Calculated properties

Formula; Symmetry; Functional; Computed smallest direct gap [eV]; measured
Bi₇O₅F₁₁; C2; HSE06+D3; 5.37; band gap = 4.05 eV (UV-vis diffuse reflectance)